First-principles data

| Crystal | Space group | System | Method | Remark | Result | experiment |
|---|---|---|---|---|---|---|
| tetragonal TiScAs | P4/nmm | - | PBEsol | - | magnetic moment per atom 0.0 Bohr magnetons per atom | - |
| orthorhombic SZO | Pnma | - | r²SCAN+rVV10 | - | cell volume per atom 14 Å^3/atom | volume = 13.79 Å³/atom (diffraction) |
| (10-10) hexagonal Sn<sub>2</sub>InFe<sub>3</sub> surface | P6/mmm | - | r2SCAN | - | surface energy 1.2 J m-2 | - |
| tetragonal Ga<sub>2</sub>Fe<sub>5</sub>Si | I4/mmm | - | r2SCAN | - | modulus of rigidity (G) 73 GPa; Young's modulus of elasticity 190 GPa | - |
| V3Mo3Si2 | R32 | - | r2SCAN | - | bulk elastic modulus 240 GPa | - |
| Mo2O3 | R-3c | - | r²SCAN+rVV10 | - | phonon MFP at 50% of cumulative κ<sub>L</sub> at 300 K from the Boltzmann transport equation with r2SCAN 80.8 nm; r2SCAN BTE 4ph share of heat-carrying phonon scattering at T = 300 K 0.9 % | - |
| tetragonal SnMnTl<sub>2</sub>Te<sub>4</sub> | I-42m | - | r²SCAN+rVV10 | without LO-TO splitting | highest-frequency Γ mode without LO–TO splitting 203 1/cm | - |
| AgAl5Te8 | P-42m | - | r²SCAN+rVV10 | - | modulus of rigidity (G) 18 GPa; Young's modulus of elasticity 46 GPa | - |
| tetragonal Mn<sub>3</sub>O<sub>2</sub>F<sub>4</sub> | P4<sub>2</sub>/mnm | - | r2SCAN | - | calculated energy band gap 1.3 eV | - |
| monoclinic LuYO<sub>4</sub> | Cm | gap: HSE06, wavelength: 589, thickness: 500 | r²SCAN with independent particles and HSE06's gap, at long wavelengths | - | zero-frequency IPA refractive index n(0) 1.91; IPA birefringence Δn(0) in the static limit 0.123 | - |
| rhombohedral InGeTe | R-3m | - | r²SCAN+rVV10 | - | ΔH<sub>f</sub> -0.3 eV per atom | - |
| monoclinic ordered BeTe<sub>0.6</sub>Se<sub>0.4</sub> | C2 | - | r²SCAN+rVV10 | - | cell volume per atom 20 Å^3/atom | - |
| rhombohedral In<sub>4</sub>ZnP<sub>4</sub>S | R3m | - | r²SCAN, static, by perturbation theory | - | largest static nonlinear optical coefficient d for parallel polarisations 76.32 pm/V; powder average of the second-order non-linear coefficient d at zero frequency 48.82 pm/V | - |
| (101) orthorhombic Fe<sub>5</sub>B<sub>2</sub> surface | Cmmm | - | r2SCAN | - | surface energy 2.6 J m-2 | - |
| (001) tetragonal CdAg<sub>8</sub> surface | I4/mmm | - | r2SCAN | - | surface energy 1.0 J m-2 | - |
| triclinic Nb<sub>2</sub>Cu<sub>2</sub>O<sub>7</sub> | P-1 | - | r²SCAN+U | without scattering by spins | a-axis lattice thermal conductivity κ<sub>lat</sub> at 300 K (r2SCAN+U, phonon BTE) 2.54 W/(m·K); lattice thermal conductivity along the b axis at 300 K (BTE, r2SCAN+U) 1.56 W/(m·K); c-axis lattice thermal conductivity at 300 K from the Boltzmann transport equation with r2SCAN+U 1.55 W/(m·K); maximum directional κ<sub>L</sub> at 300 K from the r2SCAN+U phonon Boltzmann transport equation 2.78 W/(m·K); average lattice thermal conductivity of the isotopically pure crystal at 300 K (BTE, r2SCAN+U) 1.92 W/(m·K) | - |
| AgIn2AsTe2 | I-4m2 | - | r²SCAN+rVV10 | - | ΔH<sub>f</sub> -0.3 eV per atom | - |
| rhombohedral Sr<sub>2</sub>PBr | R-3m | - | r²SCAN+rVV10 | - | bulk elastic modulus 35 GPa | - |
| orthorhombic ReNbSi | Ima2 | - | r2SCAN | - | E<sub>p</sub>,mid/E<sub>p</sub>,max of the three principal plasma energies 0.90; total solar absorptance of a smooth, flat surface 45 %; visible light transmittance of a film 10 nm thick 13 %; −ε′/ε″ (633 nm) 0.00; reflectance at 633 nm 55 %; difference in %R between polarizations (λ = 633 nm) 5 points | - |
| trigonal Zr<sub>2</sub>YN<sub>3</sub> | P-3m1 | spin-orbit: if heavy | isotropic Eliashberg theory in r²SCAN | - | r2SCAN superconducting transition temperature from isotropic Eliashberg theory including any spin-orbit correction 6.2 K | - |
| Li2Au6In | P42/mnm | - | r2SCAN | - | ΔH<sub>f</sub> -0.4 eV per atom | - |
| tetragonal Bi<sub>2</sub>Pt<sub>2</sub>Cs | I4/mmm | - | r²SCAN+rVV10 | - | magnetic moment per atom 0.0 Bohr magnetons per atom | - |
| monoclinic Zr<sub>2</sub>InTe<sub>4</sub> | P2/m | - | PBEsol | - | magnetic moment per atom 0.0 Bohr magnetons per atom | - |
| rhombohedral WLu<sub>6</sub>O<sub>12</sub> | R-3 | - | r²SCAN, of the electrons alone, at long wavelengths | - | double refraction 0.046; refractive index 2.096 | - |
| Zr2CoCuSn2 | I-42d | - | r2SCAN | - | calculated energy band gap 0.5 eV | - |
| (103) tetragonal CuDyOSe surface | P4/nmm | - | r²SCAN+rVV10 | - | surface energy 1.0 J m-2 | - |
| Sb4Se2S | R-3m | - | r²SCAN+D4 | - | modulus of rigidity (G) 19 GPa; Young's modulus of elasticity 48 GPa | - |
| Sc5AsSe5 | C2/m | (20-1) surface | r2SCAN | - | surface energy 0.6 J m-2 | - |
| sulvanite Cu3NbS4 | P-43m | - | r2SCAN | - | ΔH<sub>f</sub> -0.7 eV per atom | - |
| tetragonal EuLi<sub>2</sub>SiTe<sub>4</sub> | I-42m | - | r2SCAN | - | site magnetic moment (max.) 6.97 μ_B; saturation magnetic polarisation J<sub>s</sub> 0.00 T; energy by which FM order is favored over the best competing order -3 meV per magnetic atom | - |
| delafossite AgInO2 | R-3m | (01-12) surface | r2SCAN | - | ionization potential (IP) 5.5 eV | - |
| tetragonal Pd<sub>4</sub>S (tetrapalladium sulfide) | P-42<sub>1</sub>c | - | r²SCAN with the coupling to phonons | - | Sommerfeld coefficient γ (r2SCAN, SOC-corrected where applicable) 7.71 mJ/(mol K²) | - |